Simulation summary

La3PtSn3 in C2/m, (20-1) surface by r²SCAN => surface energy γ 0.65 J/m²
monoclinic RbGdPdO3 in No. 12, (001) facet by r²SCAN => surface energy γ 0.40 J/m²
orthorhombic SnO in No. 31, lithium atom occupying a tin lattice site (Li_Sn) by the study of a defect in DD-RSH-CAM (with r2SCAN+rVV10's lattice and size correction) => depth of the defect donor level below the conduction band edge (DD-RSH-CAM functional) 2.12 eV, defect acceptor level above the VBM (DD-RSH-CAM) 0.33 eV, depth of the deepest CTL from the closest band edge (DD-RSH-CAM functional) 0.33 eV
monoclinic VMn3P4 in No. 6, without spin polarization by r²SCAN => bulk modulus 203 GPa
orthorhombic Co5Si in No. 59 by r²SCAN => ΔHf -0.09 eV per atom
tetragonal SrNdCrO4 in No. 107 by HSE06 => crystallographic density Dx 6.40 g/cc, energy above the lowest-energy combination of other phases -12 meV per atom
monoclinic ScVO4 in No. 13, (010) facet, on: anion by r2SCAN+U => E_ads(H) on an anion -0.72 eV
MgSi in P21/m, interstitial N by r²SCAN => Eb of one added N atom 1.33 eV, relaxation volume of one N interstitial 7.3 Å^3, change in total magnetic moment of the cell on adding one N atom 0.00 μ_B
monoclinic MoSbOF9 in No. 14, gap: HSE06 by the Bethe-Salpeter equation (on r2SCAN's bands) => Bethe-Salpeter binding energy Eb of the first singlet exciton 3.864 eV, offset above S1 of the lowest singlet exciton that is not optically dark 1496 meV, singlet–triplet energy gap ΔEST 255.8 meV
monoclinic Ti2Ta2C3 in No. 12, (101) facet by r²SCAN => work function φ 3.58 eV
monoclinic Sr8Fe3N8 in No. 12, (201) facet by r²SCAN => work function φ 2.09 eV
cubic HfRhCu2 in No. 216 by r2SCAN+rVV10 => ΔHf -0.30 eV per atom
tetragonal SnGe3 in No. 115 by r2SCAN+rVV10 => particle elongation (Gibbs–Wulff construction) 1, flatness of the Wulff polyhedron 1.09, relative area of the most exposed facet family in the Wulff construction 30 %, surface energy weighted by Wulff facet area fractions 1.015 J/m², nanoparticle formation energy (size 5 nm) 0.247 eV per atom, ECS sphericity 0.97
triclinic LaYTa2(PO4)4(SO4)2 in No. 1 by HSE06 => V/N 15.7 Å³ per atom
monoclinic Ba2Rh2Pb in No. 15 by r²SCAN => shear elastic modulus 20 GPa, elastic modulus 53 GPa
rhombohedral SrBiFeTiO6 in No. 146 by r2SCAN+U => V/N 12.4 Å³ per atom
orthorhombic Na2MgSi2O6 in No. 43 by DD-r2SCANH => difference between the lowest direct and fundamental band gaps (E_dir − Eg) in DD-r2SCANH 0.00 eV
CuInSeS in I212121 by r²SCAN => r2SCAN high-frequency relative permittivity 10.74
orthorhombic perovskite NaTaO3 in No. 62 by r²SCAN => V/N 11.7 Å³ per atom [measured: volume = 12.54 Å³/atom (diffraction)]
cubic Ho2MgTe4 in No. 227 by r2SCAN+rVV10 => bulk modulus 46 GPa
tetragonal Sc5TlGa2 in No. 140, (001) facet by r2SCAN+rVV10 => surface energy γ 1.49 J/m²
tetragonal Sr2Fe2OSe2F2 in No. 139, native fluorine interstitial (F_i) by r²SCAN => Eb of one added F atom 2.19 eV, relaxation volume of one F interstitial 16.9 Å^3, change in total magnetic moment of the cell on adding one F atom 1 μ_B
NiAs-type MgTe in No. 194, nitrogen atom occupying a tellurium lattice site (N_Te) by the study of a defect (r2SCAN+rVV10, along one configuration coordinate) => defect luminescence FWHM at 300 K 0.30 eV, Huang–Rhys parameter S of the defect center 12.0
cubic KU2O6 in No. 225 by HSE06 => calculated energy gap 2.99 eV
chalcopyrite ZnSiAs2 in I-42d by HSE06 => calculated energy gap 1.75 eV [measured: band gap = 1.74 eV (chalcopyrite, 300 K)]
tetragonal In4SbSe3 in No. 139 by r2SCAN+rVV10 => shear elastic modulus 26 GPa, elastic modulus 69 GPa
stannite-type Cu2HgSnSe4, sodium in an interstitial position (Na_i) by the study of a defect (r2SCAN, against HSE06's band edges) => energy of formation of the defect with the Fermi energy at the gap centre, in the growth limit that favours it 0.91 eV, energy to form the interstitial from its elemental reservoir at a mid-gap Fermi level -0.94 eV
orthorhombic Sr4Sn2Se9 in No. 55 by r2SCAN+rVV10 => bulk modulus 40 GPa
tetragonal PbMgCdO4 in No. 91 by r2SCAN+rVV10 => ΔHf -1.70 eV per atom
orthorhombic La2SnSb in No. 63 by GGA-PBEsol => ΔHf -1.03 eV per atom
tetragonal Mn2Fe3Al4 in No. 139 by r²SCAN => crystallographic density Dx 5.37 g/cc, energy above the lowest-energy combination of other phases 65 meV per atom, E_coh per atom 4.08 eV per atom, DOS(EF) 0.53 per eV per atom
triclinic Ca3GeSi2O9 in No. 2 by DD-r2SCANH with spin-orbit coupling => calculated energy gap 8.31 eV